Measurements on NaSbTe2 (alloy, Fm-3m) find a band gap of 0.47 eV.
Q: What does HSE06 hybrid DFT give for NaSbTe$_2$ (R$\bar{3}$m, rhombohedral)?
A: The computed smallest direct band-gap energy E$_g$,dir is 1.45 eV.

Q: What does r2SCAN with independent particles and G0W0's gap give for AlLuO$_3$ perovskite (gap: G0W0, wavelength: 589, thickness: 500)?
A: The variation of the optical absorption onset with polarisation is 0.04 eV, the linear absorption coefficient at a wavelength of 589 nm is 0.00 per μm, the ion-clamped dielectric constant within the independent-particle approximation (IPA) is 3.50 and the reciprocal dispersive power is 78.7.

Q: What does HSE06 hybrid DFT give for TaCl$_4$ (C2/m, monoclinic)?
A: The computed smallest direct band-gap energy E$_g$,dir is 2.15 eV and the computed fundamental gap including spin–orbit effects is 2.10 eV.

Task: estimate the DFT (PBE) result for SrMn2P2 (P-3m1).
Answer: net magnetization 0.00 μB/atom

Task: estimate the r2SCAN+rVV10 result for Fe$_2$RbF$_6$ (Imma, orthorhombic).
Answer: enthalpy of formation -2.71 eV per atom

Q: What does r2SCAN meta-GGA give for ordered Zr$_{0.25}$Ti$_{0.75}$Ni$_3$ (P$\bar{3}$m1, trigonal)?
A: The net magnetization is 0.00 μB/atom.

Q: What does r2SCAN meta-GGA give for Sc$_2$CsF$_7$ (I4/mcm, tetragonal)?
A: The net magnetization is 0.00 μB/atom.

Task: estimate the r2SCAN meta-GGA result for Mn4CoSb4 (P-6m2).
Answer: net magnetization 1.77 μB/atom

Task: estimate the HSE06 hybrid DFT result for RbBa2Nb3O10 (Cm).
Answer: computed band gap 3.18 eV

Task: estimate the r2SCAN meta-GGA result for In$_2$Ba (Imma, orthorhombic).
Answer: bulk modulus 35 GPa

Q: What does r2SCAN meta-GGA give for Pb2MoO5 (C2/m)?
A: The bulk modulus is 35 GPa.

Q: What does HSE06 hybrid DFT give for CsClO$_4$ (Cmcm, orthorhombic)?
A: The computed band gap is 7.65 eV.

Task: estimate the r2SCAN meta-GGA result for AuK (Pm$\bar{3}$m, cubic).
Answer: cell volume per atom 30.2 Å^3/atom

Q: What does r2SCAN meta-GGA give for Rh2ZrIn (Fm-3m)?
A: The density is 10.09 g/cm3, the E$_{hull}$ (compound itself excluded from the hull) is 25 meV/atom, the atomisation energy per atom is 5.55 eV per atom and the electronic density of states at the Fermi level N(E$_F$) is 0.70 per eV per atom.

Task: estimate the r2SCAN+rVV10 result for Be$_2$CO$_3$F$_2$ (P321, trigonal).
Answer: net magnetization 0.00 μB/atom

Q: What does the RPA on formation and cohesion (on PBEsol's orbitals) give for TiRh2Be (Fm-3m) (remark: from hcp Ti)?
A: The formation energy in the random phase approximation is -0.82 eV per atom.

Q: What does r2SCAN meta-GGA give for CoBeO$_2$ (I$\bar{4}$2d, tetragonal)?
A: The density is 4.68 g/cm3, the E$_{hull}$ (compound itself excluded from the hull) is 91 meV/atom and the atomisation energy per atom is 5.55 eV per atom.

Q: What does HSE06 hybrid DFT give for Cs3TaTe4 (I-43m)?
A: The computed smallest direct band-gap energy E$_g$,dir is 2.22 eV.

Task: estimate the DD-r2SCANH result for Na2Si2O5 (Ccc2).
Answer: excess of the smallest direct bandgap over the fundamental bandgap at the DD-r2SCANH level 0.12 eV

Q: What does r2SCAN meta-GGA give for Na2MgSnS4 (I-42m)?
A: The net magnetization is 0.00 μB/atom.

Q: What does r2SCAN meta-GGA give for NiCaSb (P2$_1$3, cubic)?
A: The density is 5.28 g/cm3, the E$_{hull}$ (compound itself excluded from the hull) is 115 meV/atom, the atomisation energy per atom is 3.73 eV per atom and the electronic density of states at the Fermi level N(E$_F$) is 0.25 per eV per atom.

Q: What does r2SCAN meta-GGA give for Re$_5$CeB$_4$ (P2/m, monoclinic)?
A: The largest atom-resolved magnetic moment is 0.67 μB, the saturation magnetisation μ_0M_s is 0.00 T, the abs(P(E$_F$)) is 0.0 % and the E(lowest non-FM order) − E(FM) is -4.7 meV per magnetic atom.

Task: estimate the r2SCAN meta-GGA result for Nb$_2$CAs MAX phase.
Answer: net magnetization 0.00 μB/atom

Q: What does r2SCAN meta-GGA give for Pt$_3$HgS$_4$ (P2/m, monoclinic)?
A: The cell volume per atom is 20.9 Å^3/atom.